Sr6TaO8 (Fm-3m, #225) by SOGGA => computed band gap Eg 0.00 eV
Ag4InBi (F-43m, #216) by DFT-r2SCAN (remark: doubtful) => transverse acoustic velocity vT in polycrystalline form 1.130 km s⁻¹, Debye characteristic temperature from elastic data 138.6 K
Fe2Pt (P-3m1, #164), at 5 gigapascals by DFT-PBEsol => cell parameter a 4.144 angstrom, lattice parameter c 5.093 angstrom, calculated density 13.45 g/cm³, mean nearest-neighbour (NN) spacing 2.501 angstrom, shortest bond length from Fe to its first coordination sphere 2.492 angstrom, largest Fe–ligand distance in the first coordination shell 2.986 angstrom
Nb4VRh5 (P4/mmm), +0.75% biaxial strain in the (001) plane by DFT-r2SCAN (remark: doubtful) => energy difference ΔE with respect to the unstrained lattice 1.953 meV/atom
Cs3K2AuBi2 (R-3m, #166), under +3.6% shear between [0001] and [11-20] by TM => computed smallest direct gap 0.903 eV
IrNi3Cu4 (Cmm2, #35) by DFT-r2SCAN => density of states within about 0.2 eV of the Fermi energy 0.780 states/eV per atom, spin polarization near EF -48.18 %, arithmetic mean of the Voigt and Reuss shear moduli 74.97 GPa, Hill Young's modulus EH 200.0 GPa, max. atomic spin moment ms 0.620 Bohr magnetons, Hill-averaged Poisson ratio 0.334
InGaSbAs (Pmm2, #25) by DFT-PBEsol => E_form -0.14 eV atom⁻¹
Se (elemental selenium) (R-3m, #166), at 4 gigapascals by vdW-DF3-opt1 => cell volume per atom 22.4 Å³ per atom; vs measured: Se (P21/c) at ambient pressure: volume = 30.28 Å³/atom (diffraction)
Pb5Se4Te (I4/m, #87) by DFT-r2SCAN => electron effective mass m* 0.15 m0
CdCrSi4O10 (P4/ncc, #130) by LDA+U => max. atomic spin moment ms 3.660 Bohr magnetons
Ba3Cr2O8 (R-3m), +2.25% biaxial strain in the (10-10) plane by DFT-PBEsol => magnetization M 0.15 μB per atom
B2 IrAl, +1.5% strain applied along the [001] axis by DFT-PBEsol => cell volume per atom 13.4 Å³ per atom
MoS2 (moly disulfide) (P-6m2, #187) by evGW@r2SCAN => computed smallest direct gap 2.381 eV, median photon energy of the optical transitions 4.984 eV
L12 FePd3, FM state by rSCAN => density of states within about 0.4 eV of the Fermi energy 0.700 states/eV per atom, spin polarization near EF -43.99 %, max. atomic spin moment ms 3.445 Bohr magnetons; vs measured: FePd3 (Cu3Au (L1_2) type, ordered, Pm-3m): ordered moment = 3 μB (for Fe, extrapolated to 0 K, neutron diffraction and magnetization)
NbNi2Al3 (P4/mmm, #123) by PBEsol+DMFT => long-time d-shell moment in the paramagnet (maximum over sites) 0.060 Bohr magnetons, maximum instantaneous local moment of a d shell 1.715 Bohr magnetons, m*/m_band 1.134
Cu2HgGeSeTe3 (Cm) by DFT-r2SCAN (remark: doubtful: it includes the strain energy of another functional's geometry) => E_form -0.18 eV atom⁻¹
IrPtGe2Si2 (R-3m, #166), biaxially strained by -1.2% in the (0001) plane by MACE-MPA-0 (machine-learned potential) => energy difference ΔE with respect to the unstrained lattice 2.322 meV/atom, mean in-plane stress (negative in compression) -1.812 GPa
Ca3HfTiO7 (I4mm, #107) by evGW0@r2SCAN => computed smallest direct gap 4.645 eV
MnCo2Ni (P4/mmm, #123) by r2SCAN+rVV10 (remark: not the ground state; doubtful) => density of states within about 0.2 eV of the Fermi energy 1.581 states/eV per atom, mean Fermi speed 2.709 10⁵ m/s
cubic perovskite barium metatitanate, -2.4% biaxial strain parallel to (001), zero out-of-plane strain by DFT-r2SCAN => mean nearest-neighbour (NN) spacing 2.122 angstrom, shortest bond length from O to its first coordination sphere 1.951 angstrom, largest O–ligand distance in the first coordination shell 1.999 angstrom
C12H10P2Te2 (P1, #1), at 6 gigapascals by SOGGA11-X => computed smallest direct gap 2.556 eV
Pt3PdS8 (R-3m, #166) by r2SCAN+D3(BJ) => E_form -0.45 eV atom⁻¹
Y4BSeS2 (P2/m) by DFT-r2SCAN => density of states within about 0.4 eV of the Fermi energy 0.276 states/eV per atom, configurational energy (Cmmm ordering taken as zero) 43.13 meV/atom
RuIr3O8 (Immm, #71), biaxially strained by -2% in the (100) plane by DFT-PBEsol => density of states within about 0.4 eV of the Fermi energy 0.450 states/eV per atom, energy difference ΔE with respect to the unstrained lattice 13.29 meV/atom, mean in-plane stress (negative in compression) -10.17 GPa
Fe6Co (R-3m), at 1.5 GPa by DFT-PBEsol => density of states within about 0.2 eV of the Fermi energy 0.850 states/eV per atom, spin polarization near EF 35.95 %, max. atomic spin moment ms 2.478 Bohr magnetons
Pb2CuInO3S (P4/nmm, #129) by vdW-DF-cx => median photon energy of the optical transitions 3.852 eV
orthorhombic yttrium nickelate by DFT-PBEsol => cell parameter a 5.492 angstrom, unit-cell edge length b 7.322 angstrom, lattice parameter c 5.128 angstrom, calculated density 6.300 g/cm³, mean nearest-neighbour (NN) spacing 1.987 angstrom
Sr2CoO3Cl (P4/nmm, #129), FM state by DFT-HSE06 (remark: doubtful: the run may have ended in a false, metastable or unconverged electronic or spin state) => magnetization M 0.37 μB per atom
Ru2FeAl (Fm-3m, #225), ferromagnetic alignment by DFT-PBEsol => max. atomic spin moment ms 2.654 Bohr magnetons, density of states within about 0.4 eV of the Fermi energy 0.765 states/eV per atom, spin polarization near EF 38.69 %
RuFe2ZnC (P4/mmm, #123) by WC => density of states within about 0.2 eV of the Fermi energy 0.617 states/eV per atom, spin polarization near EF -59.71 %, max. atomic spin moment ms 1.762 Bohr magnetons
NbCoNiCu (Pmmm) by DFT-PBEsol => E_form -0.04 eV atom⁻¹
B8 magnesium telluride, +2% strain applied along the [11-20] axis by DFT-HSE06 => computed band gap Eg 1.42 eV; vs measured: unstrained MgTe (zincblende, F-43m): band gap = 3.4 eV (direct, low temperature)